First-principles data

Compound	Symmetry	Method	Mean atomic volume [Å3/atom]	experiment
LiLa5Si4ON10	P1	r2SCAN meta-GGA	13.7	-
Cu₂Se₃	No. 51	r2SCAN meta-GGA	19.9	-
Nd₃Cu₄Sn₄	No. 71	r2SCAN+rVV10	21.6	-
Ta₇Fe₆	No. 166	r2SCAN+rVV10	14.7	-
Y₆In₂C	No. 225	r2SCAN meta-GGA	26.2	-
defect chalcopyrite MnGa₂S₄	-	r2SCAN meta-GGA	21.9	MnGa2S4 (C2/c): volume 20.77 Å³/atom (diffraction)
Mn4GaAl5	C2/m	r2SCAN meta-GGA	15.1	-
MnFeAl	No. 129	r2SCAN+rVV10	13.2	-
Ag2GeTeS2	Cc	r2SCAN meta-GGA	25.0	-
Cu₂Sn	No. 194	vdW-DF3-opt2	15.9	-
D019 YAl₃	No. 194	r2SCAN meta-GGA	19.6	-
Fe₅Co₂	No. 166	r2SCAN+rVV10	11.3	-
spodumene (LiAlSi₂O₆)	-	HSE06 hybrid DFT	9.8	volume 9.71 Å³/atom (54 K, diffraction)
Ba₂CdAs₂	No. 36	r2SCAN meta-GGA	32.9	volume 32.18 Å³/atom (150 K, diffraction)
Hg₃SeS₂	No. 9	r2SCAN meta-GGA	27.2	-
Sc2GaGe	Amm2	r2SCAN meta-GGA	19.4	-